| Formula | Space group | System | Method | Result | experimental value |
|---|---|---|---|---|---|
| rock-salt scandium monosulfide | - | - | anisotropic Eliashberg theory in r2SCAN | Tc within anisotropic Migdal-Eliashberg theory at the r2SCAN level 8.8 K | superconducting temperature = 4.8 K (by specific heat, on a polycrystal) |
| InSnTe3 | R-3 | temperature: 300 | r2SCAN+rVV10 | lattice thermal conductivity along [001] at 300 K obtained by solving the BTE with r2SCAN force constants 0.72 W/(m·K) | - |
| Ti2Nb3Mo4 | I4/mmm | - | r2SCAN, with independent particles | 193 nm k value of the film 2.88; film n at 193 nm 0.93; thickness needed to block 193 nm light to OD 3 39 nm | - |
| Cu2GeTeSe2 | Cmc21 | - | HSE06+D3 | atomic volume 22.3 Å³ per atom | - |
| RuSb4 | C2/m | - | r2SCAN meta-GGA | K0 85 GPa | - |
| V8O | I4/mmm | - | r2SCAN meta-GGA | calculated energy band gap 0.00 eV | - |
| BaMg2Bi2 | P-3m1 | - | r2SCAN+rVV10 | modulus of elasticity in shear 25 GPa; Young's modulus 61 GPa | - |
| SrCu2Si2 | I4/mmm | - | r2SCAN meta-GGA | 300 K resistivity of 8-nm-wide square nanowires from r2SCAN, corrected for spin-orbit interaction where applicable 18.5 μΩ·cm; electron Drude lifetime τD at T = 300 K from r2SCAN, with spin–orbit correction if any 14.3 fs; Ziman resistivity ρe-ph at T = 77 K (r²SCAN plus SOC correction, if any) 1.32 μΩ·cm; ħω_p (r²SCAN) 5.83 eV; d ln ρe-ph/dT at T = 300 K (r2SCAN, SOC-corrected where applicable) 0.384 % per K; maximum-to-minimum directional resistivity ratio from r2SCAN with any spin-orbit coupling correction 1.52 | - |
| NaLiTe(013) surface | Pnma | - | r2SCAN+rVV10 | specific surface energy 0.49 J/m2 | - |
| Sn3WO6 | C2/c | - | HSE06, with r2SCAN's spin-orbit correction | calculated band gap energy Eg of the photodiode material 2.63 eV | - |
| Sc2InS4(111) surface | Fd-3m | - | r2SCAN meta-GGA | specific surface energy 0.45 J/m2 | - |
| cubic SrSnO3 | Pm-3m | - | TASK | calculated difference between the minimum direct gap and the fundamental gap with the TASK functional 0.87 eV | - |
| CrVO4-type indium phosphate | Cmcm | - | B3LYP | heat of formation -2.15 eV/atom | - |
| CuZn2InSe4 | I-42m | - | r2SCAN+rVV10 | modulus of elasticity in shear 26 GPa; Young's modulus 69 GPa | - |
| Ca3V2O7 | Cmc2_1 | - | r2SCAN+U with the gap of HSE06, with independent particles | 365 nm k value of the film 0.13; film n at 365 nm 2.20 | - |
| SbTe3(101) surface | P4/mmm | - | r2SCAN+rVV10 | WF 4.65 eV | - |